DFT results

Zn2CaO3 [Immm], with the lattice vectors of SrZn2O3 / HSEsol / mean electron mass 0.30 m_e
Mg3SeTe2 [P-3m1] / LDA / mean electron mass 0.22 m_e
Ag2ZnSiSSe3 [Cm], -2.4% biaxial strain in the (001) plane / PBEsol / mean electron mass 0.13 m_e
Zn2K2STeSe [Cm], with the lattice vectors of K2Cd2STeSe / PBEsol / mean electron mass 0.21 m_e
CdCuLaAs2 [P3m1] / vdW-DF2 (remark: doubtful: the gap is so narrow that the bands may be inverted) / mean electron mass 0.07 m_e
B8 MgTe, (0001) biaxial strain, ε = +4.5% / M06-SX / mean electron mass 0.27 m_e
2H beta-CuCNS / r2SCAN / mean electron mass 0.76 m_e
Sc2Sr2O5 [P4/mmm], -1% axial strain in the [100] direction / r2SCAN / mean electron mass 0.75 m_e
Ga3Ca3Si2SbO14 [P321], (0001) biaxial strain, ε = +3% / PBEsol / mean electron mass 0.43 m_e
VSc2PO8 [I-4m2], at 6 GPa / HSE06 / mean electron mass 1.47 m_e
LaH2Br [R-3m], sheared by +0.75% between the [11-20] and [0001] axes / rev-vdW-DF2 / mean electron mass 2.87 m_e
Si2H12B2N2 [P21/c] / r2SCAN+rVV10 / mean electron mass 0.91 m_e
RbF [Fm-3m], on the lattice of CsF / LDA (VWN) / mean electron mass 0.49 m_e
C10O10Mn2 [C2/c] / r2SCAN+rVV10 (remark: doubtful) / mean electron mass 3.62 m_e
Ga2CdAsPO7 [R3] / r2SCAN / mean electron mass 0.77 m_e
SNF3 [Pnma], at 6 GPa / r2SCAN+D3(BJ) / mean electron mass 0.74 m_e
Rb2TeCl4Br2 [I4/mmm], -1.6% axial strain in the [110] direction / HSE06 / mean electron mass 0.56 m_e
C22H12S2 [P21], sheared by +4.5% between the [010] and [100] axes / rVV10 (remark: doubtful: the cells may differ in a second way, such as a distortion that only some of them made, so their differences needn't come from the stated change) / mean electron mass 1.57 m_e
KClF6 [R-3m] / r2SCAN (remark: doubtful) / mean electron mass 1.75 m_e
Ga2Al2PAs3 [P3m1], +2% uniaxial strain along [0001], other dimensions held / PBEsol+D3(BJ) / mean electron mass 0.31 m_e
zinc blende CdSe [F-43m], +0.75% axial strain in the [111] direction / OFR2 / mean electron mass 0.07 m_e; vs experiment: CdSe (F-43m): electron mass = 0.119 m_e (film, doped, 10.5 nm, 4.2 K, cyclotron resonance)
AgCuAl2S4 [I-42m], at 15 GPa / SOGGA / mean electron mass 0.49 m_e
Ba2GeS3 [C2/c] / LDA / mean electron mass 0.57 m_e
CdI2-type SiS2 [P-3m1], at 4 GPa / LDA / mean electron mass 0.32 m_e